According to PBE+D3(BJ), Al2SeS (P-6m2, No. 187) (+2.25% equibiaxial strain in (0001)) has a calculated band gap of 1.14 eV. According to DFT (PBEsol), FeAlF5 (Immm, No. 71) (uniaxial strain ε = +1.5% along [010]) has a largest spin moment on one atom of 3.561 μB, an energy relative to the unstrained cell of 0.749 meV/atom and a uniaxial stress, positive in tension of 2.049 GPa. According to DFT (PBE), Dy4FeBi2 (I-42d, No. 122) has a volume of 27.3 Å³/atom. According to GFN1-xTB (tight binding), IrCo3Si4 (R3) has a volume of 12.4 Å³/atom. At the revPBE level, CrB-type CaSi (remark: doubtful) shows a mean Fermi velocity of 3.493 10⁵ m/s. According to PET-OMat-S (machine-learned potential), HfMoWTiO8 (Pmmm, No. 47) (remark: doubtful: it relaxed to a cell whose proportions differ from the given one's by over 8%) has a volume of 12.0 Å³/atom. According to DFT (r2SCAN), CdZn3S2Se2 (R3m, No. 160) (-1.2% equibiaxial strain in (11-20)) has a strain normal to the (11-20) plane of 1.034 %. According to DFT (PBE), Ta3NbC4 (Cmmm, No. 65) (uniaxial strain ε = -3% along [010]) has a longest distance from C to its first shell of neighbours of 2.262 Å and a mean transverse strain of 0.428 %. According to DFT (PBE), BaSrZr2O6 (Cmcm, No. 63) (-1.6% equibiaxial strain in (001)) has a calculated smallest direct gap of 3.405 eV. At the GFN1-xTB (tight binding) level, Si3Ge2Sn (P3m1, No. 156) shows a bulk modulus of 71 GPa. At the HSE06@PBE level, Pb4MgS4Se (Cm, No. 8) shows a calculated smallest direct gap of 1.310 eV. At the DFT (r2SCAN) level, Pb2HfSnO6 (P4/mmm, No. 123) (remark: doubtful: it includes the strain energy of another functional's geometry) shows an energy of formation of -2.24 eV/atom. According to MACE-MPA-0 (machine-learned potential), CsNiI3 (P63/mmc, No. 194) has a volume of 40.1 Å³/atom. Experimentally, CsNiI3 (P63/mmc) has a volume of 36.41 Å³/atom (100 K, diffraction). According to DFT (r2SCAN), TlScTe2 (P4/mmm, No. 123) has a calculated band gap of 0.00 eV. According to SevenNet-0 (machine-learned potential), MgCuO2 (P3m1, No. 156) has a shear modulus (Hill average) of 22.19 GPa, a Young's modulus (Hill average) of 62.35 GPa, an elastic constant C11 of 164.3 GPa, an elastic constant C12 of 116.9 GPa, an elastic constant C13 of 89.27 GPa and an elastic constant C33 of 109.6 GPa. At the rVV10 level, HfPtSe4 (P2/m, No. 10) (-0.5% equibiaxial strain in (100)) shows an energy relative to the unstrained cell of 0.429 meV/atom and a mean in-plane stress, positive in tension of -0.560 GPa.